First-principles data

We ran revPBE0 on Cd2HgTe4Zn (space group R3m, #160) and found that its calculated largest spacing between adjacent energy levels near the Fermi level is 1.661 eV and its calculated E_LUMO − E_HOMO is 1.661 eV.

We ran DFT (r2SCAN) on a Cd dopant on a Sb site in PS6SbSn (space group R3, #146) (1 in 4) and found that its calculated largest spacing between adjacent energy levels near the Fermi level is 0.569 eV and its calculated E_LUMO − E_HOMO is 0.000 eV.

We ran WC on an In dopant on a Cd site (site 1 of 4) in Cd4Te7Zn3 (space group R3m, #160) (1 in 12) and found that its calculated largest spacing between adjacent energy levels near the Fermi level is 0.430 eV and its calculated E_LUMO − E_HOMO is 0.000 eV.

When a Hf dopant on an Ag site in silver(I) tricyanomethanide (AgC4N3) (space group Ima2, #46) (1 in 4) is calculated with DFT (LDA), the calculated largest spacing between adjacent energy levels near the Fermi level is 1.342 eV and the calculated E_LUMO − E_HOMO is 0.052 eV.

We ran DD-r2SCANH on Cd6S7Zn (space group I-4m2, #119) and found that its calculated largest spacing between adjacent energy levels near the Fermi level is 2.703 eV and its calculated E_LUMO − E_HOMO is 2.703 eV.

When a neutral S vacancy (3-fold site) in Cs2CaCd2S4 (space group C2/m) (36-atom cell) is calculated with hybrid DFT (HSE06), the calculated largest spacing between adjacent energy levels near the Fermi level is 2.504 eV and the calculated E_LUMO − E_HOMO is 2.504 eV.

When Pb3Zr2TiO9 (space group Amm2) is calculated with hybrid DFT (HSE06), the calculated largest spacing between adjacent energy levels near the Fermi level is 3.788 eV and the calculated E_LUMO − E_HOMO is 3.788 eV.

We ran DFT (PBEsol) on aluminium tetraoxycarbide (Al4CO4) (space group Cmc2_1, #36) and found that its calculated largest spacing between adjacent energy levels near the Fermi level is 3.767 eV and its calculated E_LUMO − E_HOMO is 3.767 eV.

We ran DD-RSH-CAM on chalcopyrite BCuS2 and found that its calculated largest spacing between adjacent energy levels near the Fermi level is 3.157 eV and its calculated E_LUMO − E_HOMO is 3.157 eV. In experiments on it, the optical gap is 3.61 eV (at an unstated temperature, by diffuse reflectance, on a powder).

We ran HSEsol on a S dopant on an O site (site 5 of 5) in silicon(IV) oxide (SiO2) (space group Cmc2_1, #36) (6.25% S) and found that its calculated largest spacing between adjacent energy levels near the Fermi level is 6.141 eV and its calculated E_LUMO − E_HOMO is 6.141 eV. In experiments on undoped SiO2 (quartz, P3121), the band gap is 9.0 eV (approximate).

We ran vdW-DF on As substituting for Te in SbTeBr (space group C2/m) (1 in 12) and found that its calculated largest spacing between adjacent energy levels near the Fermi level is 0.824 eV and its calculated E_LUMO − E_HOMO is 0.000 eV.

We ran TASK on BaHfN2 (space group P4/nmm, #129) and found that its calculated largest spacing between adjacent energy levels near the Fermi level is 2.203 eV and its calculated E_LUMO − E_HOMO is 2.203 eV. Experiment gives BaHfN2 (P4/nmm) a band gap of 2.17 eV (polycrystal, optical absorption edge).

When a Ti dopant on a Si site (site 1 of 2) in 4H-carborundum (2.78% Ti) is calculated with DFT (LDA), the calculated largest spacing between adjacent energy levels near the Fermi level is 2.109 eV and the calculated E_LUMO − E_HOMO is 2.109 eV. Experiment gives undoped SiC (4H, P63mc) a band gap of 3.2 eV (300 K).

When CdCs2Pb (space group Cmcm, #63) is calculated with hybrid DFT (HSE06), the calculated largest spacing between adjacent energy levels near the Fermi level is 0.542 eV and the calculated E_LUMO − E_HOMO is 0.542 eV.

When Te substituting for Ga in chalcopyrite AgGaS2 (space group I-42d) (1 in 8) is calculated with BEEF-vdW, the calculated largest spacing between adjacent energy levels near the Fermi level is 0.431 eV and the calculated E_LUMO − E_HOMO is 0.061 eV. In experiments on undoped AgGaS2 (I-42d), the band gap is 2.7 eV (77 K, photoluminescence excitation).

We ran r2SCANh on a Pb dopant on a Mg site in magnesium metagermanate ilmenite (1 in 8) and found that its calculated largest spacing between adjacent energy levels near the Fermi level is 3.536 eV and its calculated E_LUMO − E_HOMO is 3.536 eV. As measured, undoped MgGeO3 (Pbca) has an optical gap of 5.68 eV (polycrystal, 295 K, diffuse reflectance).

When N substituting for O in La4MnOS6 (space group P63mc) (1 in 4) is calculated with HSE12s (remark: not the ground state), the calculated largest spacing between adjacent energy levels near the Fermi level is 3.254 eV, the calculated E_LUMO − E_HOMO is 0.000 eV, the total magnetization of the cell is 19 Bohr magnetons and the maximum local spin moment is 4.601 Bohr magnetons.

When Bi substituting for Cd in Mg2CdZnO4 (space group I-42m) (1 in 8) is calculated with LAK, the calculated largest spacing between adjacent energy levels near the Fermi level is 1.960 eV and the calculated E_LUMO − E_HOMO is 0.000 eV.

When a neutral missing N atom in GeH2K3NO3 (space group P-1, #2) (40-atom cell) is calculated with hybrid DFT (HSE06), the calculated largest spacing between adjacent energy levels near the Fermi level is 4.168 eV, the calculated E_LUMO − E_HOMO is 0.393 eV, the total magnetization of the cell is 1 Bohr magnetons and the maximum local spin moment is 0.034 Bohr magnetons.

When a neutral Ti vacancy in cubic Rb2TiF6 (space group Fm-3m) (36-atom cell) is calculated with DFT (PBEsol), the calculated largest spacing between adjacent energy levels near the Fermi level is 2.616 eV and the calculated E_LUMO − E_HOMO is 0.422 eV.

We ran vdW-DF3-opt2 on neutral interstitial Kr in K2O2Zn (space group Ibam, #72) (30-atom cell) and found that its calculated largest spacing between adjacent energy levels near the Fermi level is 2.154 eV and its calculated E_LUMO − E_HOMO is 2.154 eV.

When a N dopant on a C site (site 4 of 8) in C8Si7Ti (space group P3m1, #156) (12.5% N) is calculated with DFT (PBEsol), the calculated largest spacing between adjacent energy levels near the Fermi level is 0.313 eV and the calculated E_LUMO − E_HOMO is 0.000 eV.

We ran GFN1-xTB (tight binding) on neutral interstitial F in B4P3Sb (space group Amm2, #38) (64-atom cell) (remark: doubtful) and found that its calculated largest spacing between adjacent energy levels near the Fermi level is 0.770 eV.

We ran hybrid DFT (HSE06) on a neutral Bi-on-Zr antisite (site 1 of 2) in Bi2Ni4Sb2Zr3 (space group Fmm2, #42) (33-atom cell) and found that its calculated largest spacing between adjacent energy levels near the Fermi level is 0.482 eV and its calculated E_LUMO − E_HOMO is 0.000 eV.